crystal; symmetry; system; lab value; method; remark; result
monoclinic Au2PbS3; No. 9; on the lattice of Au2SnS3; -; HSE06@PBE; -; theoretical smallest direct gap 1.019 eV
hexagonal Al4N3P; No. 187; -; -; PET-OMat-S+D3(BJ) (machine-learned potential); -; volume 17.4 Å³/atom
NaYIr5Ag5; Cmm2; -; -; GGA-PBEsol; -; volume 18.3 Å³/atom
ScTaTi4; F-43m; -; -; GGA-PBE; -; volume 18.9 Å³/atom
cubic Fe5Co3; No. 229; -; -; GGA-PBEsol; -; "lattice constant a 5.604 Å; density 8.605 g/cm³; mean distance to the nearest neighbour 2.427 Å; shortest distance from Fe to its first shell of neighbours 2.427 Å; longest distance from Fe to its first shell of neighbours 2.427 Å"
trigonal Nb2Mo2S3Se5; No. 156; -; -; GFN1-xTB (tight binding); without LO-TO splitting; highest zone-center phonon frequency 356 cm-1
tetragonal Mg3Cd3Sb4; No. 111; -; -; GGA-PBE; -; volume 31.2 Å³/atom
α-cristobalite SiO2; P43212; at 2.5 GPa; -; GGA-PBEsol; doubtful; change in volume -12.72 %
monoclinic Hf2SSeTe2; No. 8; -1% biaxial strain in the (100) plane; -; PBE+D3(BJ); -; "density of states within about 0.4 eV of the Fermi level 0.220 states/eV per atom; energy relative to the unstrained cell 1.825 meV/atom; mean in-plane stress, positive in tension -1.076 GPa"
hexagonal CoSe; No. 194; -; volume 15.12 Å³/atom (diffraction); LDA; -; volume 13.7 Å³/atom
monoclinic MnZnO2; No. 8; -; -; GGA-PBE; doubtful: it includes the strain energy of another functional's geometry; formation energy -1.50 eV/atom
monoclinic GeSi3O8; No. 5; -2.4% uniaxial strain along [100], other dimensions held; -; HSE06@PBE; -; theoretical band gap 6.57 eV
MoGeSi; I4mm; +3% biaxial strain in the (001) plane; -; GGA-PBE; doubtful; density of states within about 0.2 eV of the Fermi level 0.122 states/eV per atom
rhombohedral Cd2SnGeO6; No. 146; on the lattice of Cu2SnGeO6; -; GGA-PBEsol; -; lowest optical phonon at the zone centre (negative if imaginary) 83.31 cm⁻¹
hexagonal WMoO4; No. 187; -; -; PBE+D3(BJ); -; formation energy -1.90 eV/atom
monoclinic Pb2ZrSnO6; No. 8; +2.4% biaxial strain in the (001) plane; -; SevenNet-0+D3(BJ) (machine-learned potential); -; volume 14.8 Å³/atom
trigonal Ga3Te2S; No. 164; P-3m1 order with 17% unlike pairs; -; GGA-PBEsol; -; formation energy -0.29 eV/atom
rhombohedral ScInO3; No. 161; +0.75% biaxial strain in the (10-10) plane; -; GGA-PBE; -; mean electron effective mass 0.39 m_e
monoclinic Ga3AlN4; No. 12; -; -; LDA; -; volume 9.0 Å³/atom
trigonal Al2NP; No. 156; -; -; PBE+D3; without LO-TO splitting; highest zone-center phonon frequency 644 cm-1
phoenicochroite (CrPb2O5); -; +0.8% uniaxial strain along [100]; CrPb2O5 (C2/m): band gap 2.2 eV (film, spectral photoconductivity); LDA; -; theoretical band gap 1.39 eV
rhombohedral Pb2SnTiO6; No. 160; -; -; GLLB-SC; -; theoretical smallest direct gap 4.219 eV
WSeTe; -; nanosheet, +2.25% uniaxial strain along a shortest lattice vector; -; GGA-PBEsol; -; lowest optical phonon at the zone centre (negative if imaginary) 138.7 cm⁻¹
Ge4SSe3; Pmm2; -; GeS0.25Se0.75 (alloy, Pnma): band gap 1.27 eV (nanostructure, diffuse reflectance); PBE0@PBE; -; theoretical band gap 1.38 eV